First-principles data

Calculations on GaAlP2 (P3m1) (+2% uniaxial strain along [11-20]) with GFN1-xTB (tight binding) yield a cell volume per atom of 22.1 Å³ per atom.
Calculations on ordered MnSe₀.₁₂₅Te₀.₈₇₅ (#156) with r²SCAN (remark: not the ground state) yield a calculated VBM–CBM gap of 0.76 eV.
With HSE, we obtain for ordered Mg₀.₆Cd₀.₄O (#139) a calculated VBM–CBM gap of 2.24 eV.
With HSE, we obtain for FrRuF₆ (#166) a highest spin moment of any atom of 1.899 μ_B.
Calculations on LaCu2Ga3 (P6/mmm) (+1.6% biaxial strain in the (10-10) plane) with TM yield a calculated VBM–CBM gap of 0.00 eV.
Calculations on CsZn₂BO₃Cl₂ (#155) with PBEsol0 yield a calculated VBM–CBM gap of 6.32 eV.
Calculations on CuZnIn (#216) (lattice parameters set to PtZnIn values) with r²SCAN yield an average nearest-neighbor distance of 2.673 Å and a mean distance between the copper site and the 8 closest atoms of 2.673 Å.
With LDA, we obtain for Sr₂Zn₃O₅ (#71) (remark: doubtful: it includes the strain energy of another functional's geometry) a formation energy of -2.22 eV per atom.
Calculations on TaZnAl₂ (#139) with GGA-PBEsol yield a c13 of 67.62 GPa, a c33 of 276.0 GPa, a c44 of 101.7 GPa, a ħω_p (directional average) of 4.117 eV, an ωp (basal plane) of 4.239 eV and a c-axis Drude plasma frequency of 3.862 eV.
With GGA-PBEsol, we obtain for VMoN₂ (#149) (remark: without LO-TO splitting) a highest Γ-point phonon frequency of 657 cm-1.
With TM, we obtain for hexagonal MoP a cell volume per atom of 14.2 Å³ per atom. In experiments on MoP (P-6m2), the volume is 14.35 Å³/atom (diffraction).
With r²SCAN, we obtain for Cs₂K₂OAt₂ (#139) a maximum zone-centre phonon frequency ω_max of the modelled cell of 264.9 cm-1.
Calculations on B2 PdAl (Pm-3m) (+2.25% shear strain between [110] and [001]) with HSEsol yield a wavenumber of the lowest-lying optical phonon at the Brillouin zone centre (negative if imaginary) of 223.8 cm-1.
With MACE-MPA-0 (machine-learned potential), we obtain for Hf₂CN₄ (#164) a formation energy of -1.18 eV per atom.
Calculations on ZrNi₂Ge (#194) with MACE-MPA-0 (machine-learned potential) yield a formation energy of -0.64 eV per atom.
Calculations on CSe₂ (#167) with HSE06+D3(BJ) yield a calculated min. direct gap of 2.942 eV.
With WC, we obtain for BeCd₄Te₅ (#82) (at 2 gigapascals) a cell volume per atom of 29.9 Å³ per atom.
Calculations on BaTe (#221) with HSE yield a calculated VBM–CBM gap of 1.48 eV.
Calculations on YLuVAsO₈ (#119) with GGA-PBEsol yield a formation energy of -2.77 eV per atom.
Calculations on VRh2Pt (Ama2) with HSE yield a calculated VBM–CBM gap of 0.00 eV.
With EAM (force field), we obtain for ordered W₀.₁₂₅Mo₀.₈₇₅ (#139) (remark: without LO-TO splitting) a highest Γ-point phonon frequency of 278 cm-1.
With PBEsol0+SOC, we obtain for Cd₂Si₂PSb₃ (#5) a calculated min. direct gap of 1.631 eV, a modulus of rigidity (Hill average) of 31.38 GPa, a VRH-averaged elastic modulus E of 80.79 GPa, a Hill-averaged Poisson ratio of 0.287, a polycrystalline longitudinal elastic wave velocity vl of 4.481 km/s and a polycrystalline transverse sound velocity of 2.447 km/s.
With rev-vdW-DF2, we obtain for Zr₅VAu₂ (#115) (remark: not the ground state) a magnetic moment per atom of 0.12 μ_B/atom.
With GGA-PBEsol, we obtain for ordered Sc₀.₂₅Al₀.₇₅N (#38) (at 10 gigapascals) a cell volume per atom of 10.9 Å³ per atom.
Calculations on ordered W₀.₇₅Mo₀.₂₅ (#129) (lattice parameters set to Ta₃Mo values) with r²SCAN yield an average nearest-neighbor distance of 2.821 Å and a mean radius of the first coordination shell around the tungsten site of 2.969 Å.
With GGA-PBEsol, we obtain for wurtzite SiC (+0.75% equibiaxial strain in (11-20)) a wavenumber of the lowest-lying optical phonon at the Brillouin zone centre (negative if imaginary) of 251.9 cm-1, an orientation-averaged phonon thermal conductivity at room temperature of 435.6 W/m·K, a phonon thermal conductivity perpendicular to the c-axis at room temperature of 456.3 W/m·K, a lattice thermal conductivity κL along c at room temperature of 394.2 W/m·K and an average lattice thermal conductivity of the isotopically pure crystal at room temperature of 490.7 W/m·K. When unstrained SiC (4H, P63mc) is measured, the thermal conductivity is 345 W/(m K) (single crystal, along c, 300 K, semi-insulating). When unstrained SiC (6H, P63mc) is measured, the thermal conductivity is 5 W/(cm K) (300 K) and the thermal conductivity is 4.9 W/(cm K) (in the basal plane, 298 K).
With MACE-MPA-0 (machine-learned potential), we obtain for SrMgInZn (#160) a formation energy of -0.22 eV per atom.
Calculations on CaMgZn₂Al (#119) with HSE03 yield a calculated VBM–CBM gap of 0.00 eV.
With rVV10, we obtain for Pb₄F₄I₃Br (#107) a hole effective mass (harmonic mean over directions) of 0.792 m_e, a modulus of rigidity (Hill average) of 13.13 GPa, a VRH-averaged elastic modulus E of 34.05 GPa and a Hill-averaged Poisson ratio of 0.296.
Calculations on HgI₃ (#5) with r²SCAN (remark: without LO-TO splitting) yield a highest Γ-point phonon frequency of 134 cm-1.
Calculations on Ag₂PbSiTe₄ (#121) with MACE-MPA-0 (machine-learned potential) yield a wavenumber of the lowest-lying optical phonon at the Brillouin zone centre (negative if imaginary) of 17.98 cm-1.
Calculations on KRuF₆ (#148) with AM05 (remark: doubtful: it relaxed to a cell whose proportions differ from the given one's by over 8%) yield a formation energy of -2.18 eV per atom.